Computed values

Crystal  Space group  Case  Method  Remark  Result  experimental value
BiGaO₃  Pmc2₁  neutral V_O (site 1 of 3), 30-atom supercell  DFT-HSE06  -  theoretical largest gap near EF 2.024 eV; theoretical occupied-unoccupied gap 2.024 eV  -
Pd7CuAu  Cm  -  AM05  -  theoretical bandgap energy 0.00 eV  -
SnSiGe₂  P3̄m1  (101̄0) facet, d_slab = 7.1 Å, hydrogen termination  DFT-PBEsol  -  electron affinity χ 3.85 eV  -
Ni₆AuIn₄Bi  P6̄m2  Cd_In (site 2 of 3), 1 of 12 replaced  DFT-PBEsol  -  ΔE_sub 0.63 eV  -
Ba₃IrO₆  C2/m  (010) facet, t_film = 12.0 Å  DFT-r2SCAN  not the ground state  average nearest-neighbor distance 2.140 Å; film thickness measured between the outermost atomic centers 11.27 Å; shortest interatomic contact 1.853 Å  -
FeRhNi₆  P4/mmm  Ru_Fe, 1 of 4 replaced  vdW-DF2  -  mean density of states in a window of roughly ±0.4 eV centred on EF 1.487 states/eV per atom; spin polarisation in the vicinity of the Fermi level -30.81 %; total magnetic moment per cell 23.58 Bohr magnetons; maximum spin magnetic moment on a single atom 2.751 Bohr magnetons  -
Mo₄ReS₉Te  Cm  -  mBEEF  doubtful: it includes the strain energy of another functional's geometry  formation energy -0.63 eV/atom  -
ilmenite-type LiNbO₃  -  In_Nb, 1 of 8 replaced  DFT-r2SCAN  -  total magnetic moment per cell 2 Bohr magnetons; maximum spin magnetic moment on a single atom 0.483 Bohr magnetons  -
La₃RhPt₂Sn₃  P31m  -  DFT-HSE06  -  mean density of states in a window of roughly ±0.4 eV centred on EF 0.302 states/eV per atom  -
SrCF  C2/m  (010) surface, 4.1 Å film  DFT (LDA)  -  ionization potential 4.76 eV  -
Cs₂InCrCl₆  Fm3̄m  -  PBEsol+DMFT  not the ground state  largest local d moment surviving at long times in the paramagnet 3.146 Bohr magnetons; maximum equal-time d-shell moment 3.310 Bohr magnetons  -
chalcopyrite CuBSe2  I-42d  -  DFT-r2SCAN  -  length of lattice vector a 5.288 Å; cell parameter along the c axis 9.667 Å  -
Sr₂Pt₆BSb  R3̄m  Al_B, 1 of 4 replaced  r2SCAN+SOC  -  mean density of states in a window of roughly ±0.4 eV centred on EF 0.417 states/eV per atom  -
Hf₃Te₂  I4/mmm  Co_Hf (10-fold site), 1 of 15 replaced  DFT-r2SCAN  -  mean density of states in a window of roughly ±0.4 eV centred on EF 0.438 states/eV per atom; spin polarisation in the vicinity of the Fermi level 3.18 %; total magnetic moment per cell 2.26 Bohr magnetons; maximum spin magnetic moment on a single atom 1.934 Bohr magnetons  -
Y2RhNiAl  Imm2  (100) surface, 6.2 Å film  DFT-PBEsol  -  mean density of states in a window of roughly ±0.2 eV centred on EF 0.711 states/eV per atom  -
Cs2TiF4Cl2  C2/m  -  DFT (LDA)  doubtful  CBM effective mass 8.17 m_0  -
CrAl  Imma  (110) facet, t_film = 3.7 Å  TASK  -  mean density of states in a window of roughly ±0.2 eV centred on EF 0.663 states/eV per atom  -
Fr₂RuF₆  P3̄m1  neutral V_Fr, 27-atom supercell, referenced to the pure elements  DFT-r2SCAN  doubtful: the reference from which the result counts may be unsound  formation energy 3.79 eV  -
ScNiSn  Pnma  (100) facet, t_film = 13.2 Å  DFT-PBEsol  -  mean density of states in a window of roughly ±0.2 eV centred on EF 0.608 states/eV per atom  -
Pd₆AuSb₂  C2/m  (010) facet, t_film = 6.2 Å  PET-OMat-S (machine-learned potential)  -  γ_surf 1.03 J/m^2  -
Ba₃Y₄O₉  R3  Au_Y (site 2 of 4), 1 of 8 replaced  DD-r2SCANH  doubtful: the cell's symmetry or starting geometry may have kept it from a lower structure  theoretical largest gap near EF 2.895 eV; theoretical occupied-unoccupied gap 2.895 eV; total magnetic moment per cell 2 Bohr magnetons; maximum spin magnetic moment on a single atom 0.745 Bohr magnetons  undoped Ba3Y4O9 (R3): band gap = 5.59 eV (powder, diffuse reflectance)
Ba₂CaS₃  Immm  -  DFT-HSE06  -  theoretical bandgap energy 3.16 eV  -
Hf4Sb2AsP  -  (11-20) film, about 8 Å thick  vdW-DF3-opt2  -  mean density of states in a window of roughly ±0.2 eV centred on EF 0.649 states/eV per atom  -
CaAg₂Ge₂  Fmmm  -  MS-PBEl  -  mean density of states in a window of roughly ±0.4 eV centred on EF 0.319 states/eV per atom  -
Ca₂CoNaN  P4/mmm  -  DFT-r2SCAN  -  mean density of states in a window of roughly ±0.4 eV centred on EF 0.498 states/eV per atom  -
FeWO₄Cl  P4/nmm  freestanding sheet, 1-layer  DFT-HSE06  not the ground state  theoretical bandgap energy 3.35 eV  -
BaLaNO  R3m  (112̄0) facet, t_film = 11.3 Å  DFT-HSE06  -  theoretical Eg (direct) 1.671 eV  -
TaIr2Ga  I4/mmm  (100) surface, 6.0 Å film  DFT (LDA)  -  E_vac − EF 5.04 eV  -
Y₃SbO₇  Cmcm  Sc_Y (8-fold site), 1 of 12 replaced  DFT-HSE06  -  ΔE_sub 1.01 eV  -
Cu2Pd5  C2/m  -  MACE-MPA-0 (machine-learned potential)  -  average volume per atom 14.6 Å³ per atom  -
Ga₂Al₂NP₃  Cm  (010) facet, t_film = 9.1 Å  DFT-PBEsol  -  ionization potential 5.40 eV  -
Heusler MnFe₂Si  -  Li_Si, 1 of 8 replaced  PBEsol+DMFT  -  largest local d moment surviving at long times in the paramagnet 2.564 Bohr magnetons; maximum equal-time d-shell moment 2.942 Bohr magnetons  -